Simulation summary

CuSiO3 (Pmma), +1% biaxial strain in the (001) plane
functional: HSE06+D3(BJ)
remark: not the ground state
volume per atom: 11.3 Å^3/atom
experiment: unstrained CuSiO3 (R-3): volume 15.50 Å³/atom (diffraction)

monoclinic Zr3WSi3Ge (Pm)
functional: LDA
DOS near EF (about ±0.2 eV): 0.539 states/eV per atom

monoclinic BeCd2Se3 (beryllium cadmium selenide) (Cc)
functional: r2SCAN
hole eff. mass (directional harmonic avg.): 0.416 m_0

monoclinic BeCsBrCl2 (Cc)
functional: PBEsol
volume per atom: 31.2 Å^3/atom